Computed values

compound & space group & case & functional & volume per atom [Å³/atom] & lab value \\
\hline
Zr0.952Mo0.048S2 & P-3m1, No. 164 & random mixed crystal & r²SCAN+rVV10 & 23 & - \\
Ca2Sr2P2O & I4/mmm, No. 139 & - & r2SCAN & 23 & - \\
HgTlPS4 & P2_1/m, No. 11 & - & r²SCAN+rVV10 & 24 & - \\
ZrSrN2 & R-3m, No. 166 & - & r2SCAN & 15 & - \\
BaSrPd & P3m1 & - & r²SCAN+rVV10 & 42 & - \\
GaBiY2S6 & P2_1/m, No. 11 & - & r²SCAN+rVV10 & 25 & - \\
VFe2Se4 & C2/m, No. 12 & - & r2SCAN & 21 & - \\
Gd2BiO2 & I4/mmm & - & r2SCAN & 21 & - \\
hexagonal GST124 & R-3m, No. 166 & - & r²SCAN+rVV10 & 31 & - \\
Fe0.5Ga1.5O3 & R-3c & random alloy & r²SCAN+U & 10 & - \\
MoS1.257Se0.743 & R3m & random alloy & r²SCAN+rVV10 & 19 & - \\
Hf0.619Pt0.381Se2 & P-3m1, No. 164 & random mixed crystal & r²SCAN+rVV10 & 24 & - \\
zirconium diphosphide & Pnma, No. 62 & - & r2SCAN & 17 & volume = 16.69 Å³/atom (diffraction) \\
calcium stannate & Pnma, No. 62 & - & r2SCAN & 12 & volume = 12.42 Å³/atom (diffraction) \\
Y0.125Bi0.875VO4 & I4_1/amd, No. 141 & random mixed crystal & r2SCAN & 14 & - \\
calcium copper titanate & Im-3, No. 204 & - & r2SCAN & 10 & volume = 10.15 Å³/atom (diffraction) \\
YV0.75Fe0.25O3 & Pnma, No. 62 & random mixed crystal & r²SCAN+U & 11 & - \\
Sr2V0.875Ti0.125O4 & I4/mmm, No. 139 & random mixed crystal & r²SCAN+U & 13 & - \\
Ag2Te2O5 & Ima2 & - & r²SCAN+rVV10 & 15 & - \\
Ti2CF2 MXene & - & - & r²SCAN+rVV10 & 11 & - \\
V0.5Nb0.5B & Cmcm & random alloy & r2SCAN & 10 & - \\
Co5NiS8 & F-43m, No. 216 & - & r2SCAN & 15 & - \\
Nb3Se3S & P6_3/m, No. 176 & random mixed crystal & r2SCAN & 21 & - \\
Gd2Sn0.5Ru1.5O7 & Fd-3m, No. 227 & random mixed crystal & r2SCAN & 12 & - \\